As measured, Hg2GeTe4 (I-4) has a band gap of 0.4 eV (polycrystal, Goldsmid-Sharp estimate from the measured Seebeck maximum). Within evGW0, Hg<sub>2</sub>GeTe<sub>4</sub> in I-4 is found to have a calculated E<sub>g</sub> of 0.90 eV.